DFT results

Ag2GeSiSe4 (Fmm2) was studied in MN15-L, where its calculated band gap equals 1.10 eV. Within HSE06 hybrid DFT, Ca2AlTaO6 (Fm-3m) is found to have a calculated band gap of 5.24 eV. Within DSH, HfSn2S6 (P-3m1) is found to have a calculated band gap of 2.32 eV. Within rVV10, ytterbium oxychloride (R-3m) (under 2 GPa) is found to have a calculated band gap of 0.00 eV. Within DD-RSH-CAM, Na2PbI4 (Cmmm) is found to have a calculated band gap of 4.42 eV. Within DD-r2SCANH, GaAl2N3 (P4/nmm) is found to have a calculated band gap of 4.30 eV. Experimentally, GaAl2N3 (alloy, P63mc) has a band gap of 4.87 eV (film, optical transmittance and reflectance). Within HISS+SOC, TiVNb6 (P4/mmm) (in the TiVMo6 lattice) is found to have a calculated band gap of 0.00 eV. Within HSE06 hybrid DFT, PbSi3CGe3 (Amm2) ((010) in-plane biaxial strain of +0.75%) is found to have a calculated band gap of 0.00 eV. Within HSE06 hybrid DFT, CdHg2Zn3Te6 (Pmm2) is found to have a calculated band gap of 1.17 eV. Within DD-r2SCANH, ordered In0.25Ga0.25Al0.5P (P-42m) (under uniaxial strain of +0.8% in the [001] direction) is found to have a calculated band gap of 2.37 eV. Ga5N4Sb (R3m) was studied in r2SCAN meta-GGA, where its calculated band gap equals 0.00 eV. cesium ozonide (P21) (in the RbO3 lattice) was studied in r2SCAN meta-GGA, where its calculated band gap equals 0.00 eV. HfSeTe (P3m1) (under 3 GPa) was studied in r2SCAN+rVV10, where its calculated band gap equals 0.00 eV. Within DD-r2SCANH, zinc blende beryllium sulphide ((111) in-plane biaxial strain of +2%) is found to have a calculated band gap of 4.64 eV. Experiment gives unstrained BeS (F-43m) a band gap of 5.5 eV. Within HSE06 hybrid DFT, FeSi2 (Fm-3m) (-1% biaxial strain in the (111) plane) is found to have a calculated band gap of 0.00 eV. When unstrained FeSi2 (beta (orthorhombic), Cmce) is measured, the band gap is 0.81 eV (single crystal, 70 K, optical transmission). cadmium cyanamide (R-3m) (applied [11-20]–[1-100] shear of +3.6%) was studied in HSE06 hybrid DFT, where its calculated band gap equals 3.59 eV. ordered Mg0.5Zn0.5Cu (Cmmm) (in the MgPd2Zn lattice) was studied in HSE06 hybrid DFT, where its calculated band gap equals 0.00 eV. Lu2Zr2Ag (I4/mmm) was studied in DFT-LDA, where its calculated band gap equals 0.00 eV. BaLaNO (R3m) ((10-10) in-plane biaxial strain of +0.5%) was studied in HSE06 hybrid DFT, where its calculated band gap equals 1.92 eV. KLiTe (P-6m2) was studied in QSGW, where its calculated band gap equals 4.10 eV. Within DFT-LDA, NbVB2 (Amm2) is found to have a calculated band gap of 0.00 eV. MnAs2 (Pnnm) was studied in HSE06 hybrid DFT, where its calculated band gap equals 0.00 eV. Within DFT (PBEsol), tungsten(VI) oxide (P21/c) (applied [001]–[010] shear of +2.4%) (remark: doubtful: two programs disagree under PBEsol) is found to have a calculated band gap of 1.71 eV. Measurements on unstrained WO3 (monoclinic, P21/c) find a band gap of 2.8 eV. B2PSb (R3m) ((0001) in-plane biaxial strain of +3%) was studied in HSE06 hybrid DFT, where its calculated band gap equals 1.16 eV.